Computed values

LiO2Br (P4_2/ncm) (+1.2% equibiaxial strain in (001)) was studied in HSE06+D3, where its computed band gap equals 3.24 eV.

Within MS0, Sc5Ge3 (P63/mcm) (-3% biaxial strain in the (0001) plane) is found to have a computed band gap of 0.00 eV.

Within DFT (LDA), K2TaRuO6 (Fm-3m) (remark: not the ground state) is found to have a computed band gap of 0.00 eV.

Ag2ScAlO4 (P2/m) was studied in SCAN, where its computed band gap equals 2.03 eV.

Within TPSS, CsAgO2 (Cmcm) is found to have a computed band gap of 1.33 eV.

Cs2InH5 (P4/mmm) (-1% uniaxial strain along [110]) was studied in DSH, where its computed band gap equals 3.72 eV.

TlSe-type InGaTe2 (I4/mcm) (-3% biaxial strain in the (100) plane, other dimensions held) was studied in DFT-HSE06, where its computed band gap equals 0.00 eV.

Pb3CdSe4 (I4/mmm) (at 4 GPa) was studied in DFT-HSE06, where its computed band gap equals 0.23 eV.

Within DFT (LDA), InGeTe3 (R-3) (-4.5% biaxial strain in the (0001) plane, other dimensions held) (remark: doubtful: the gap is so narrow that the bands may be crossed or inverted) is found to have a computed band gap of 0.03 eV.

Within DD-r2SCANH, barium aluminum tantalate (Fm-3m) is found to have a computed band gap of 5.96 eV.

BaAg2 (Imma) (cell parameters taken from BaZn2) was studied in HISS, where its computed band gap equals 0.00 eV.

Mg2SnSiN4 (I-4) was studied in HSE06@PBE, where its computed band gap equals 3.38 eV.

Within r2SCAN+D3(BJ), Zr2SnS6 (P-3m1) (-1.2% equibiaxial strain in (0001)) is found to have a computed band gap of 1.19 eV.

Within DFT-HSE06, beta-titanium is found to have a computed band gap of 0.00 eV. In experiments on it, the band gap is 0 eV (β (bcc), metallic, no gap).

Within HLE17, CdSc2O4 (Fd-3m) (at 4 GPa) is found to have a computed band gap of 3.95 eV.

niobium disilicide (Cmcm) was studied in OFR2, where its computed band gap equals 0.00 eV. As measured, NbSi2 (P6222) has a band gap of 0 eV (a metal, no gap).

TaNb3As4Se4 (C2) (at 2.5 GPa) was studied in HSEsol, where its computed band gap equals 0.00 eV.

Within HSEsol, ScBN2 (P3m1) (remark: doubtful: the gap is so narrow that the bands may be crossed or inverted) is found to have a computed band gap of 0.13 eV.

β-indium monoselenide (P = 1 GPa) was studied in HSE06+D3, where its computed band gap equals 1.25 eV. As measured, InSe (P63/mmc) has a band gap of 1.34 eV (as the energy of the lowest free exciton, at 17 K, by optical absorption, on a single crystal).

Within DFT (LDA), U4ReOsAl6 (P-3m1) is found to have a computed band gap of 0.00 eV.

YCu2Bi2Te2O4 (I4/mmm) was studied in HSE06+D3(BJ), where its computed band gap equals 0.00 eV.

Within HSE06+D3, C13H6F3I2N (P212121) (at 6 GPa) is found to have a computed band gap of 2.50 eV.

SbTeSe3 (P2_1/m) (P = 6 GPa) was studied in DFT-HSE06, where its computed band gap equals 0.00 eV.

Within rev-vdW-DF2, TiSnNbS6 (P-31c) is found to have a computed band gap of 0.00 eV.

Cd2Hg3S4Se (Imm2) was studied in DFT-HSE06, where its computed band gap equals 0.89 eV.

WSn2S4Se2 (P1) (P1 ordering) was studied in DFT-HSE06, where its computed band gap equals 0.44 eV.

indium monosulfide (I4/mmm) (P = 1.5 GPa) was studied in OFR2, where its computed band gap equals 0.18 eV. Measurements on InS (Pnnm) at ambient pressure find a band gap of 1.9 eV (single crystal, 300 K, optical measurements).

Within DFT-r2SCAN, Cs3K2AuAs2 (R-3m) is found to have a computed band gap of 1.36 eV.

alpha-silicon nitride ([0001], [11-20] shear strain component = +3.6%) was studied in GFN1-xTB (tight binding), where its computed band gap equals 4.72 eV. Experiment gives unstrained Si3N4 (P31c) an optical gap of 5.6 eV (powder, diffuse reflectance edge).

Within OFR2, PbSi7C3Ge5 (R3m) (P = 12 GPa) is found to have a computed band gap of 0.00 eV.

Within HISS, Ru2VO6 (P4_2/mnm) is found to have a computed band gap of 0.00 eV.

ordered VSe1.5Te0.5 (R3m) was studied in rVV10, where its computed band gap equals 0.00 eV.